Computed values

formula	symmetry	case	theory	remark	result	measured
epsilon-Co	P4132, no. 213	-2.4% (001) biaxial strain	HISS	doubtful: the cells may be in different spin or electronic states, so their differences needn't come from the stated change	density of states within about 0.4 eV of the Fermi energy 0.241 states/eV per atom; spin polarisation near the Fermi level -30.35 %; maximum spin magnetic moment on a single atom 2.193 Bohr magnetons	unstrained Co (P63/mmc): ordered moment 1.71 μB (powder, for Co)
AgNi3In	P-1	-	PBEsol	-	spin polarisation near the Fermi level -12.52 %; maximum spin magnetic moment on a single atom 0.200 Bohr magnetons	-
orthorhombic Sn2PbCaTe4	Imma, no. 74	Imma ordered phase, 46% dissimilar pairs	HSE06	-	energy difference ΔE with respect to the P2/m ordered configuration 0.011 meV/atom	-
orthorhombic GaPdSc	Pnma, no. 62	-	PBEsol	-	density of states within about 0.4 eV of the Fermi energy 0.542 states/eV per atom; Voigt–Reuss–Hill shear modulus 37.39 GPa; Hill-averaged Young's modulus 101.4 GPa; Hill-averaged Poisson ratio 0.357; longitudinal sound speed in the polycrystalline material 4.809 km/s; polycrystalline transverse sound velocity 2.270 km/s	-
Ba3AsClBr2	P4/mmm	-	revPBE0	-	theoretical energy gap 2.36 eV	-
tetragonal Al2CaS4	I422, no. 97	-	TASK	-	theoretical minimum direct band gap 4.966 eV	Al2CaS4 (Fddd): band gap 4.63 eV (single crystal, 300 K, optical energy gap)
HfTi2PdNi3Sb4	Pm	-	MACE-MPA-0 (machine-learned potential)	-	volume 18.7 Å³/atom	-
Y3Pd2In3	P-62m	-	PET-MAD-S 1.6 (machine-learned potential)	-	volume 23.4 Å³/atom	-